Simulation summary

* cubic boron arsenide, silicon dopant on a boron site (Si_B), 1 in 27: GGA-PBE a-axis lattice constant 4.838 angstrom, average nearest-neighbor distance at the 4-coordinate dopant site 2.291 angstrom, per-atom volume change ΔV/V0 1.794 %
* NbOI2 in C2: r²SCAN+D3(BJ) a-axis lattice constant 15.40 angstrom, b-axis lattice constant 3.903 angstrom, unit cell dimension c 7.530 angstrom, lattice parameter β (conventional cell) 105.4 deg; vs lab value: a = 15.113, b = 3.939, c = 7.528 Å (single crystal, 296 K, single-crystal X-ray diffraction, on the paper's own axes)
* ordered Ga1.5Al0.5O3 in R3, cadmium dopant on an aluminum site (Cd_Al), 1 in 4: GGA-PBE a-axis lattice constant 5.059 angstrom, unit cell dimension c 13.67 angstrom, average nearest-neighbor distance at the 6-coordinate dopant site 2.217 angstrom, per-atom volume change ΔV/V0 3.604 %
* Ta2NbC3 in Immm: GGA-PBEsol a-axis lattice constant 3.144 angstrom, b-axis lattice constant 4.437 angstrom, unit cell dimension c 9.433 angstrom, D_calc 12.39 g cm⁻³, average nearest-neighbor distance ⟨dNN⟩ 2.217 angstrom, shortest interatomic distance 2.215 angstrom
* ordered W0.5Mo0.5B2 in P-6m2: GGA-PBE a-axis lattice constant 3.018 angstrom, unit cell dimension c 14.00 angstrom
* Zr3O in P6322: r²SCAN a-axis lattice constant 5.652 angstrom, unit cell dimension c 5.197 angstrom, D_calc 6.692 g cm⁻³, average nearest-neighbor distance ⟨dNN⟩ 2.274 angstrom, average bond length from O to its 6 closest atoms 2.274 angstrom; vs lab value: Zr3O (P6322): a = 5.617, c = 5.185 Å (powder, doped, neutron diffraction)
* Sn2GeSe6 in R-3: PBE+D3(BJ) a-axis lattice constant 6.515 angstrom, unit cell dimension c 17.85 angstrom, D_calc 5.949 g cm⁻³, average nearest-neighbor distance ⟨dNN⟩ 2.619 angstrom, average interlayer spacing 5.951 angstrom
* InGaAsSb in Pmm2, Cd substituting for In, under -1.5% of biaxial strain in the (001) plane ({001} on the underlying tetragonal axes), 25% Cd: GGA-PBEsol a-axis lattice constant 4.226 angstrom, b-axis lattice constant 4.260 angstrom, unit cell dimension c 6.254 angstrom, average nearest-neighbor distance at the 4-coordinate dopant site 2.677 angstrom, per-atom volume change ΔV/V0 0.596 %
* ordered Si0.5Sn0.5 in Ama2, germanium dopant on a silicon site (Ge_Si) (3-fold site), 1 in 16: GGA-PBEsol a-axis lattice constant 5.266 angstrom, b-axis lattice constant 6.293 angstrom, unit cell dimension c 10.28 angstrom, average distance from the impurity site to its closest neighbour 2.494 angstrom, per-atom volume change ΔV/V0 0.301 %
* PtCuAsS2 in Cmc21: GGA-PBEsol a-axis lattice constant 3.759 angstrom, b-axis lattice constant 15.64 angstrom, unit cell dimension c 5.831 angstrom; vs lab value: a = 3.756, b = 15.876, c = 5.852 Å (diffraction, on the paper's own axes)
* InGaAl2N4 in Cm, sulfur dopant on a nitrogen site (S_N) (site 1 of 8), 1 in 16: r²SCAN a-axis lattice constant 12.05 angstrom, b-axis lattice constant 3.270 angstrom, unit cell dimension c 11.43 angstrom, average nearest-neighbor distance at the 4-coordinate dopant site 2.291 angstrom, per-atom volume change ΔV/V0 4.611 %
* ordered Si0.5Ge0.5 in P1, arsenic dopant on a germanium site (As_Ge) (site 4 of 4), 1 in 16: GGA-PBEsol a-axis lattice constant 3.917 angstrom, b-axis lattice constant 6.791 angstrom, unit cell dimension c 6.833 angstrom, average nearest-neighbor distance at the 4-coordinate dopant site 2.456 angstrom, per-atom volume change ΔV/V0 -0.161 %
* Mo3ReS5Se3 in Pm, arsenic dopant on a selenium site (As_Se) (site 2 of 3), 1 in 6: PBE+D3(BJ) a-axis lattice constant 5.482 angstrom, b-axis lattice constant 3.171 angstrom, unit cell dimension c 12.32 angstrom, average nearest-neighbor distance at the 3-coordinate dopant site 2.548 angstrom, per-atom volume change ΔV/V0 -0.352 %
* HfSnS2Se2 in Pm: PBE+D3(BJ) a-axis lattice constant 5.973 angstrom, b-axis lattice constant 3.675 angstrom, unit cell dimension c 6.534 angstrom
* Li2CuSb in F-43m: GGA-PBEsol a-axis lattice constant 6.254 angstrom
* ordered Sn0.0625Si0.4375Ge0.5 in P1: GGA-PBE a-axis lattice constant 4.012 angstrom, b-axis lattice constant 6.940 angstrom, unit cell dimension c 13.90 angstrom